{"formula": "fluorite-type platinum dialuminide", "sg": "No. 225", "case": "In incorporated on the Al sublattice (InAl), 1 in 16", "xc": "PBEsol", "substitution energy [eV]": 0.91}
{"formula": "Al2 As1 In1 Sr1", "sg": "No. 156", "xc": "rev-vdW-DF2", "density of states within about 0.4 eV of the Fermi level [states/eV per atom]": 0.379}
{"formula": "CaSi", "case": "(001) film, about 8 Å thick, with Y for the outermost Ca", "xc": "PBE", "density of states within about 0.2 eV of the Fermi level [states/eV per atom]": 0.461}
{"formula": "α-cristobalite-like carbon dioxide", "case": "(100) slab, 6.0 Å film", "xc": "PBE0@PBE", "ionization energy [eV]": 10.35}
{"formula": "In1 Mg1 Ru1 Zr1", "sg": "No. 99", "xc": "optB88-vdW", "density of states within about 0.2 eV of the Fermi level [states/eV per atom]": 0.523, "mean Fermi velocity [10⁵ m/s]": 4.141}
{"formula": "In4Se3S", "sg": "P3m1", "case": "Cd substituting for In (site 2 of 4), 1 in 16", "xc": "PBE+D3(BJ)", "substitution energy [eV]": 0.80}
{"formula": "Ti3Hf2C2N3", "sg": "R3m", "xc": "PET-MAD-S 1.6 (machine-learned potential)", "formation energy [eV/atom]": -1.65}
{"formula": "Sb2Se3", "sg": "Pnma", "case": "sheet, 1 layer", "xc": "r²SCAN+D3(BJ)", "ionization energy [eV]": 5.34, "experiment": "Sb2Se3 (orthorhombic, Pbnm setting, Pnma): ionisation energy 5.13 eV ((100) face, XPS valence band edge and secondary electron cut-off)"}
{"formula": "SiC2", "sg": "P-3m1", "case": "(11-20) surface, 8.7 Å film", "xc": "WC", "remark": "doubtful: it includes the strain energy of another functional's geometry", "surface energy [J/m2]": 2.01}
{"formula": "Al2InP2As", "sg": "Cm", "xc": "PBE+D3", "volume [Å³/atom]": 23.1}
{"formula": "PbGe", "sg": "F-43m", "case": "(110) surface, 9.1 Å film", "xc": "PBE", "work function [eV]": 4.31}
{"formula": "MnP-type WP", "sg": "Pnma", "case": "(100) surface, 11.5 Å film", "xc": "SevenNet-0 (machine-learned potential)", "surface energy [J/m2]": 1.65}
{"formula": "ordered CoAuIn1.5Al1.5", "sg": "No. 6", "xc": "PBE", "volume [Å³/atom]": 18.0}
{"formula": "ordered Cd0.5Mg0.5O", "sg": "No. 156", "case": "neutral vacancy on the Cd sublattice (VCd), 36-atom cell", "xc": "PBE", "mean outward shift of the defect site's first shell of neighbours [Å]": 0.098, "largest shift of a host atom [Å]": 0.236}
{"formula": "ordered Ga0.25Al0.75Sb", "sg": "No. 160", "case": "(11-20) slab, 6.6 Å film", "xc": "PET-OMat-S (machine-learned potential)", "surface energy [J/m2]": 0.53}
{"formula": "ordered Ga0.5Al0.5N", "case": "(110)-oriented slab, about 10 Å thick ({100} on the underlying cubic axes)", "xc": "LDA", "ionization energy [eV]": 4.76}
{"formula": "ordered In2S2.5Se0.5", "sg": "No. 5", "case": "(100) slab, 9.7 Å film", "xc": "vdW-DF-cx", "computed band gap [eV]": 0.83}
{"formula": "O4 Ta1 W1", "sg": "No. 65", "case": "(010) slab, 7.1 Å film", "xc": "PBE", "density of states within about 0.2 eV of the Fermi level [states/eV per atom]": 0.451}
{"formula": "ordered In0.5Ga0.5P0.5Sb0.5", "sg": "No. 160", "case": "Ge incorporated on the Ga sublattice (GeGa), 1 in 7", "xc": "LDA", "density of states within about 0.4 eV of the Fermi level [states/eV per atom]": 0.194}
{"formula": "bismuth indate", "sg": "No. 155", "case": "neutral antisite Bi on the In sublattice (BiIn), 30-atom cell", "xc": "r²SCAN", "computed widest gap near the Fermi level [eV]": 2.342, "computed gap between filled and empty levels [eV]": 2.342}
{"formula": "ordered Sn0.5Ge0.5Se", "sg": "No. 26", "case": "two-dimensional (2D) nanosheet, 3 layers", "xc": "rev-vdW-DF2", "remark": "doubtful", "ionization energy [eV]": 4.94}
{"formula": "Sr4SeS3", "sg": "Pm-3m", "xc": "r²SCAN", "volume [Å³/atom]": 28.5}
{"formula": "N2 Sr1 Zn2", "sg": "No. 164", "case": "(11-20) slab, 3.6 Å film", "xc": "PET-MAD-S 1.6 (machine-learned potential)", "surface energy [J/m2]": 1.06}
{"formula": "Ga2AlSb3", "sg": "P3m1", "case": "(11-20) surface, 4.4 Å film", "xc": "HSE06@PBE", "computed smallest direct gap [eV]": 1.832}
{"formula": "ordered Mg0.25Zn0.75O", "sg": "No. 156", "case": "F incorporated on the O sublattice (FO) (site 2 of 4), 1 in 16", "xc": "PBEsol", "substitution energy [eV]": 0.32}
{"formula": "NaBH8O7", "sg": "P-1", "case": "neutral H vacancy (site 2 of 8), 34-atom cell", "xc": "LDA", "net spin moment of the cell [μB]": 1, "largest spin moment on one atom [μB]": 0.573}
{"formula": "Au3 Co1 Th2", "sg": "No. 187", "xc": "r²SCAN", "net magnetic moment [μB/atom]": 0.23}
{"formula": "Fe2 Sn1 V1", "sg": "No. 225", "case": "neutral vacancy on the vanadium sublattice (v_V), 32-atom cell", "xc": "PBEsol", "remark": "not the ground state", "density of states within about 0.4 eV of the Fermi level [states/eV per atom]": 0.844, "spin polarisation near the Fermi level [%]": 11.76, "net spin moment of the cell [μB]": 2.592, "largest spin moment on one atom [μB]": 0.456}
{"formula": "ThCd2", "case": "(11-20) film, about 8 Å thick, with Y for the outermost Th", "xc": "PBEsol", "work function [eV]": 4.02}
{"formula": "ordered Ta0.5Nb0.5", "sg": "No. 67", "case": "(010) slab, 9.4 Å film", "xc": "optB88-vdW", "density of states within about 0.2 eV of the Fermi level [states/eV per atom]": 1.423}
{"formula": "O1 S2 Ti2", "sg": "No. 187", "case": "(11-20) slab, 10.0 Å film", "xc": "PBE", "work function [eV]": 4.28}
{"formula": "kyawthuite (bismuth antimonate)", "sg": "No. 15", "case": "neutral antisite Bi on the Sb sublattice (BiSb), 36-atom cell", "xc": "HSE06@PBE", "computed widest gap near the Fermi level [eV]": 3.522, "computed gap between filled and empty levels [eV]": 3.522}